Simulation summary

With SCAN, we obtain for rutile GeO2 [P4_2/mnm] (relaxed from the Pnnm structure) a computed electronic band gap of 2.3 eV. Measurements on it find a band gap of 4.68 eV (rutile).
Calculations on orthorhombic Hf3SiO8 [Amm2] with DFT-LDA yield an electron effective mass of 0.80 mₑ.
Calculations on orthorhombic ordered Hf0.25Ti0.75O2 [Pmmm] (+0.8% [010] uniaxial strain) with GGA-PBEsol yield an average volume per atom of 11 Å³/atom.
With GGA-PBE, we obtain for monoclinic calcium magnesium telluride CaMgTe4 [P2_1/c] a harmonic average of the effective mass of holes over crystal directions of 0.537 mₑ, a GH of 14.68 GPa and an E_VRH of 38.41 GPa.
Calculations on Fe2CoCu [Pmmm] with GGA-PBEsol yield a total magnetic moment per atom of 1.6 μ_B/atom.
Calculations on monoclinic TiSc4N4P [Cm] (-3% (100) biaxial strain) with GGA-PBEsol yield a mean density of states in a window of roughly ±0.2 eV centred on EF of 0.208 states/eV per atom and a direction-averaged in-plane stress σip (positive for tension) of -12.39 GPa.
Calculations on tetragonal intermetallic Na2Au [I4/mcm] with GGA-PBE yield an average volume per atom of 26 Å³/atom. In experiments on it, the volume is 25.31 Å³/atom (diffraction).
With GGA-PBEsol, we obtain for a sheet of WTe2 a lowest Γ-point phonon frequency excluding acoustic modes (imaginary reported as negative) of 121.7 1/cm.
Calculations on monoclinic ordered CdSe0.4Te0.6 [Cm] with WC (remark: doubtful: it includes the strain energy of another functional's geometry) yield a formation energy from the elements of -0.4 eV per atom.
Calculations on ScInGa2O6 [P-3m1] (+4.5% shear strain between [0001] and [1-100]) with GGA-PBE yield a mean nearest-neighbor separation of 2.001 Å, a shortest O–neighbor distance in the first coordination shell of 1.933 Å and a longest O–X distance (X = first-shell neighbor) of 2.247 Å.
With SevenNet-0 (machine-learned potential), we obtain for rhombohedral ordered Ge0.1Si0.9 [R3m] an elastic stiffness constant C44 of 42.55 GPa, a Poisson's ratio (Voigt–Reuss–Hill average) of 0.284, a calculated Vickers hardness (empirical relation) of 6.906 GPa, a longitudinal wave velocity of the polycrystalline aggregate of 7.623 km s⁻¹, a polycrystalline transverse sound velocity of 4.184 km s⁻¹ and a Debye temperature from elastic constants of 505.9 K.
With WC, we obtain for a sheet of TiMo2S4Se2 (on the lattice of TiSn2S4Se2) (remark: doubtful) a conduction band minimum below the vacuum level of 5.8 eV.
With GGA-PBE, we obtain for ε-Fe (uniaxial [11-20] strain of +3%, laterally clamped) (remark: doubtful) a lowest Γ-point phonon frequency excluding acoustic modes (imaginary reported as negative) of 225.8 1/cm.
With GGA-PBEsol, we obtain for NiAs-type VS [P63/mmc] a ρ_calc of 5.393 g/cm3, a mean nearest-neighbor separation of 2.354 Å, a lattice parameter along the a axis of 3.119 Å, a cell parameter along the c axis of 6.066 Å and an avg. NN distance at the S site (6 neighbors) of 2.354 Å. In the lab, it shows a density of 4.89 g/cm³ (hexagonal, theoretical density) and a = 3.37 Å (NiAs type).
With PET-OMAD-S (machine-learned potential), we obtain for Ni4N [P-43m] an average volume per atom of 10 Å³/atom.
With SevenNet-0 (machine-learned potential), we obtain for wurtzite BeO [P6_3mc] a GH of 137.3 GPa, an E_VRH of 337.6 GPa, an elastic stiffness constant C11 of 404.1 GPa, an elastic stiffness constant C12 of 126.6 GPa, an elastic stiffness constant C13 of 97.90 GPa and an elastic stiffness constant C33 of 415.7 GPa. When it is measured, the shear modulus is 162 GPa (bromellite, 298 K), the Young's modulus is 310 GPa (wurtzite, ceramic, 298 K), the C11 is 470 GPa (bromellite, 298 K), the C12 is 125 GPa (from X-ray data), the C13 is 88.48 GPa (wurtzite, single crystal, 298 K, adiabatic) and the C33 is 494 GPa (bromellite, 298 K).